Computed values

compound; symmetry; system; experimental value; method; remark; result
SrNbNO2; P4mm; +4.5% shear strain between [100] and [001]; unstrained SrNbNO2 (perovskite, I4/mcm): band gap 1.8 eV (powder, UV-vis diffuse reflectance spectroscopy); DFT-HSE06; -; calculated smallest direct gap 3.376 eV
As3SSc4; Cmmm, No. 65; -1% biaxial strain in the (001) plane; -; MS-PBEl; -; calculated band gap 0.00 eV
CaC2-type barium peroxide; -; +4.5% shear strain between [001] and [110]; -; DFT-r2SCAN; -; "energy relative to the unstrained cell 3.323 meV/atom; shear stress 1.408 GPa"
ordered CsI2.5Cl0.5; R-3m, No. 166; -; -; DFT-r2SCAN; -; "mean electronic relative permittivity 4.199; long-wavelength refractive index (mean over directions) 2.049"
HfCuSn; P4/nmm; -; -; DFT-HSE06; -; "elastic constant C33 159.9 GPa; elastic constant C44 50.03 GPa; Poisson's ratio (Hill average) 0.312; longitudinal speed of sound in a polycrystal 4.204 km/s; transverse speed of sound in a polycrystal 2.197 km/s; elastic Debye temperature 275.2 K"
CdCs2O2; I4/mmm, No. 139; -; -; DFT-HSE06; -; volume 29.1 Å³/atom
Au3Cr; Pm-3m, No. 221; -; -; MACE-MPA-0 (machine-learned potential); -; volume 17.7 Å³/atom
wolframite-type nickel molybdate; -; -; -; PET-OMat-S (machine-learned potential); not the ground state; volume 10.9 Å³/atom